Computed values

1. TaLuYAsO8 in I-4m2: DFT (r2SCAN) (remark: without LO-TO splitting) highest Γ-point phonon frequency 947 cm-1
2. Cu3SbS4 in P-43m: DFT-LDA ΔEf -0.3 eV/atom; vs experiment: Cu3SbS4 (I-42m): formation enthalpy = -200 kJ/mol (298 K, EMF)
3. VPdGa intermetallic in P-62m: DFT-LDA magnetization M 0.1 Bohr magnetons per atom
4. Al2B3N5 in I-4m2, at 8 GPa: DFT (r2SCAN) (remark: without LO-TO splitting) highest Γ-point phonon frequency 1170 cm-1
5. strontium lead oxide SrPbO3 in C2/m: r²SCAN+rVV10 ΔEf -1.9 eV/atom; vs experiment: SrPbO3 (Pnma): formation enthalpy = -949.4 kJ/mol (powder, 298.15 K, isoperibol solution calorimetry in 6M HCl)
6. SnVS4 in P2/m: HISS largest on-site spin moment 1.758 μ_B
7. barium calcium lithium phosphide BaCaLi2P2 in P-3m1: PET-MAD-S 1.6 (machine-learned potential) bulk modulus K 46 GPa
8. calcium gold silicide CaAu2Si in R-3m: DFT (PBEsol) directionally averaged resistivity–mean free path product 11.47 10⁻¹⁶ Ω m², bulk resistivity × MFP, basal plane 8.416 10⁻¹⁶ Ω m², c-axis resistivity–mean free path product 41.80 10⁻¹⁶ Ω m², VRH Poisson's ratio 0.325, vL (polycrystal) 3.473 km/s, shear sound speed (polycrystalline) 1.767 km/s
9. lithium thallium gallium telluride Li2TlGaTe4 in I-4: hybrid DFT (HSE06) (remark: doubtful: it includes the strain energy of another functional's geometry) ΔEf -0.7 eV/atom
10. Zr3S2Se4 in P-3m1: LAK (remark: doubtful: it includes the strain energy of another functional's geometry) ΔEf -1.6 eV/atom
11. AgNa2AsSe4 in I-4: BEEF-vdW (remark: doubtful) electron effective mass m* 0.26 m₀
12. Al3InP3As in Amm2: hybrid DFT (HSE06) largest normal-mode wavenumber at the simulation cell's Brillouin-zone center 433.9 cm-1
13. TaAu intermetallic in Cmmm: OFR2 average DOS within approximately ±0.4 eV of the Fermi level 0.729 states/eV per atom
14. magnesium zinc selenide MgZn3Se4 in P-43m: WC reciprocal of the direction-averaged inverse hole effective mass 0.283 m₀, G_Hill 21.01 GPa, Young's modulus (Voigt–Reuss–Hill average) 55.51 GPa, C11 68.58 GPa, C12 43.22 GPa
15. rhombohedral Bi2Te3 in R-3m: HSE06+D3 calculated electronic band gap 0.9 eV; vs experiment: band gap = 0.15 eV (300 K)
16. SrTiO3 in R3c: DFT (r2SCAN) ΔEf -3.5 eV/atom; vs experiment: SrTiO3 (Pm-3m): formation enthalpy = -1671 kJ/mol, or -3.463 eV/atom (298 K, Kubaschewski's thermochemical tables)
17. GaAlMn2LaC in P4mm: MS-PBEl mean atomic volume 15 Å³ per atom
18. Mo2RuIr5Al4 intermetallic in I4/mmm, +1.6% [100] uniaxial strain: PET-MAD-S 1.6 (machine-learned potential) lowest q = 0 optical phonon frequency ν_opt (minus sign if imaginary) -111.7 cm-1
19. hafnium titanium carbide Hf3TiC4 in Pm-3m: DFT-LDA ΔEf -0.9 eV/atom
20. CaBe3 intermetallic in P63/mmc: DFT (PBEsol) average DOS within approximately ±0.4 eV of the Fermi level 0.438 states/eV per atom, G_Hill 35.67 GPa, Young's modulus (Voigt–Reuss–Hill average) 88.10 GPa, C11 90.04 GPa, C12 49.57 GPa, C13 12.31 GPa
21. lutetium palladium zinc oxide Lu2PdZnO6 in R-3: DFT (r2SCAN) ΔEf -2.3 eV/atom
22. Ca2Ga3Al in Cm: PET-OMAD-S (machine-learned potential) mean atomic volume 21 Å³ per atom
23. Nb2TiMo intermetallic in C2/m: SG4 calculated electronic band gap 0.0 eV
24. CdAgCuGeS3Se in P1: DFT-LDA ΔEf -0.4 eV/atom